DFT results

- Mg5AgIn (P4/mmm): hybrid DFT (HSE06) E_form -0.1 eV per atom
- C52H32N6 (P-1), at 1.5 GPa: HSE06+D3 longest C–neighbour distance in the first coordination sphere 1.472 Å, dilatation ΔV/V -9.329 %
- cubic TiTaFeCo (F-43m): r2SCAN+rVV10 density of electronic states g(E) within roughly 0.2 eV on either side of the Fermi level 0.601 states/eV per atom, average v_F 3.399 10⁵ m/s, near-E_F spin polarization 61.53 %, maximum local spin moment 1.404 Bohr magnetons
- hexagonal YRu3AlSn (P6/mmm): rVV10 (remark: doubtful: it includes the strain energy of another functional's geometry) E_form -0.2 eV per atom
- cubic BeHg3S4 (P-43m): rMGGAC photon energy at which the absorption coefficient reaches 10 μm⁻¹ 2.899 eV, R at 589 nm 21.72 %, refractive index at 589 nm 2.721, extinction coefficient at 589 nm 0.242, refractive index at 193 nm 2.195, extinction coefficient at 193 nm 1.366
- tetragonal MnGe4S5 (I4): DFT (PBEsol) (remark: not the ground state) volumetric mass density 4.519 g/cm3, mean nearest-neighbour (NN) spacing 2.542 Å, a-axis length 8.364 Å, c 5.314 Å, mean bond length between the S site and its 6 nearest neighbours 2.652 Å
- monoclinic RbAsI4O12 (C2): DFT (PBEsol) V/N 17 Å3/atom
- hexagonal MgTl2P2 (P63/mmc): DFT (PBEsol) calculated band gap E_g 0.0 eV
- cubic BaSrHgPb (F-43m): DFT (r2SCAN) V/N 36 Å3/atom
- monoclinic HfV2Se6 (C2/m): hybrid DFT (HSE06) calculated band gap E_g 0.0 eV
- monoclinic SnSSe (P2): rev-vdW-DF2 (remark: doubtful: it relaxed to a cell whose proportions differ from the given one's by over 8%) K_0 24 GPa
- Cu3PSe4 (Pmn21): DFT (r2SCAN) Hill shear modulus 31.41 GPa, Young's modulus E in the Hill approximation 82.23 GPa, polycrystalline Poisson's ratio ν (Hill average) 0.309, polycrystalline longitudinal sound velocity 4.558 km/s, polycrystalline shear wave velocity 2.396 km/s
- cubic SnS2 (Fd-3m), at 3 GPa: PBEsol+D3(BJ) hole conductivity effective mass (directional harmonic mean) 0.637 m₀
- VAu2 (Cmcm), -4.5% uniaxial strain along [100]: DFT (PBEsol) V/N 16 Å3/atom [experimental value: unstrained VAu2 (Cmcm): volume = 15.93 Å³/atom (diffraction)]
- orthorhombic Co2S (Cmcm), at 4 GPa: r2SCAN+D3(BJ) a-axis length 3.335 Å, b lattice parameter 13.17 Å, c 3.500 Å, volumetric mass density 6.481 g/cm3, mean nearest-neighbour (NN) spacing 2.137 Å, minimum first-shell distance around S 2.131 Å
- tetragonal PtCd8 (I4/mmm): optPBE-vdW density of electronic states g(E) within roughly 0.2 eV on either side of the Fermi level 0.377 states/eV per atom
- In2Se (Pnnm): DFT (r2SCAN) (remark: doubtful: it includes the strain energy of another functional's geometry) E_form -0.3 eV per atom
- IrCoNi2Al4 (Cm): DFT (PBEsol) V/N 12 Å3/atom
- bulk Janus 2H-MoSSe: SCAN+rVV10 V/N 19 Å3/atom
- Cs2RhCl2Br4 (I4/mmm): BLYP total magnetic moment per atom 0.1 μB per atom
- monoclinic Sc4CuSeS2 (P2/m), on the lattice of Y4CuSeS2: DFT (r2SCAN) calculated band gap E_g 0.0 eV
- monoclinic C22H12S2 (P21), +4.5% shear strain between [010] and [100]: evGW0@r2SCAN (remark: doubtful: the cells may differ in a second way, such as a distortion that only some of them made, so their differences needn't come from the stated change) calculated direct band gap 3.021 eV
- monoclinic ZnGa2SnN4 (Pm): DFT (PBEsol) E_form -0.3 eV per atom
- tetragonal Ti5WMn4 (P4/mmm), at 4 GPa: r2SCAN+SOC density of electronic states g(E) within roughly 0.2 eV on either side of the Fermi level 1.067 states/eV per atom
- TaS2, nanosheet: rSCAN density of electronic states g(E) within roughly 0.2 eV on either side of the Fermi level 0.775 states/eV per atom
- orthorhombic Sc3InGaN5 (Imm2): rMS-RPBEl V/N 12 Å3/atom
- α-SrAl2O4, -0.5% biaxial strain in the (100) plane: hybrid DFT (HSE06) calculated band gap E_g 6.0 eV [experimental value: unstrained SrAl2O4 (P21): optical gap = 6.5 eV (onset of fundamental absorption in VUV spectra)]
- Si2SbTe2Se (Pm): rVV10 density of electronic states g(E) within roughly 0.4 eV on either side of the Fermi level 0.255 states/eV per atom
- rhombohedral AgBiTe2 (R-3m), started as R-3m: DFT (PBEsol) volumetric mass density 8.486 g/cm3, mean nearest-neighbour (NN) spacing 2.992 Å, a-axis length 4.341 Å, c 20.58 Å, minimum pair distance r_min around Bi sites 3.135 Å [experimental value: AgBiTe2 (room-temperature phase, hexagonal): density = 8.3 g/cm³ (298 K, not thermodynamically stable, X-ray)]
- hexagonal BaSn3O4 (P-62c): DFT (PBEsol) static relative permittivity 15
- Ta4RhFe3 (P4/mmm), +1.5% shear strain between [100] and [001]: hybrid DFT (HSE06) total magnetic moment per atom 0.7 μB per atom
- ZnV2O4 (I41/amd), at 6 GPa: PET-OMat-S (machine-learned potential) V/N 11 Å3/atom [experimental value: ZnV2O4 (Fd-3m) at ambient pressure: volume = 10.62 Å³/atom (diffraction)]